Hf3S5Se (Cm) | HSEsol | calculated direct gap E$_g$,dir 1.740 eV; vs experiment: Hf3S5Se (alloy, P-3m1): band gap 1.73 eV (300 K, optical absorption edge)
ordered W$_{0.5}$Mo$_{0.5}$O$_3$ (#160), pressure: 2 GPa | revPBE0 | calculated direct gap E$_g$,dir 4.316 eV
As1 Ge1 Mg1 P1 (#24), constrained to the MgSnPAs lattice | HSEsol | calculated direct gap E$_g$,dir 1.240 eV
In3 P3 S3 Tl2 (#6) | DD-RSH-CAM | calculated direct gap E$_g$,dir 1.333 eV
F3 Hg1 In1 (#221) | DD-r2SCANH | calculated direct gap E$_g$,dir 5.012 eV
Cd6Se4TeS (Cm) | PBE0-1/3 | calculated direct gap E$_g$,dir 2.346 eV
BeHg3S4 (I-42m), +0.5% biaxial strain in the (001) plane | evGW0@r2SCAN | calculated direct gap E$_g$,dir 1.375 eV
PbSn4O9 (C2) | DD-PBE0 | calculated direct gap E$_g$,dir 4.816 eV